Computed values

[DFT-PBEsol] NOTa (space group C2/m), -1.2% biaxial strain in the (100) plane: calculated smallest direct gap = 2.398 eV; vs measured: unstrained NOTa (C2/m): smallest direct gap 2.59 eV (powder, optical)
[DD-r²SCANH] wurtzite AlN (space group P63mc), +2% uniaxial strain along [0001], other dimensions held: calculated smallest direct gap = 6.426 eV; vs measured: unstrained AlN (P63mc): band gap 6.28 eV
[r²SCAN+D3(BJ)] AlFSe (space group C2/m): calculated smallest direct gap = 4.111 eV
[CAM-B3LYP] GeSiO4 (space group Pmmm): calculated smallest direct gap = 8.523 eV
[WC] InLiSe2 (space group I-42d), on the lattice of LiGaSe2: calculated smallest direct gap = 1.675 eV; vs measured: unstrained InLiSe2 (orthorhombic, Pna21): band gap 2.86 eV (direct)
[DFT-PBEsol] AlGa2N4Y (space group I-4), on the lattice of ScGa2AlN4: calculated smallest direct gap = 2.853 eV
[hybrid DFT (HSE06)] delafossite CuGaO2, +1% biaxial strain in the (10-10) plane, other dimensions held: calculated smallest direct gap = 3.628 eV, energy relative to the unstrained cell = 3.176 meV/atom, mean in-plane stress, positive in tension = 4.514 GPa; vs measured: CuGaO2 (Pna21): optical gap 1.47 eV (at an unstated temperature, by diffuse reflectance, on a powder)
[mBJ] In2S3 (space group R-3c), -3% biaxial strain in the (11-20) plane, other dimensions held: calculated smallest direct gap = 2.415 eV; vs measured: unstrained In2S3 (β, I41/amd): smallest direct gap 2.0 eV (300 K, optical)
[B3LYP] O2S (space group P2_12_12_1): calculated smallest direct gap = 4.764 eV
[GW (G0W0 from r²SCAN)] AlCuSTe (space group Cc), +3% biaxial strain in the (001) plane, other dimensions held: calculated smallest direct gap = 1.875 eV
[hybrid DFT (HSE06)] H4SnNCl3 (space group R3): calculated smallest direct gap = 3.741 eV
[hybrid DFT (HSE06)] BiCsHIn (space group P3m1): calculated smallest direct gap = 0.425 eV, hole mass (harmonic mean over directions) = 0.080 m_e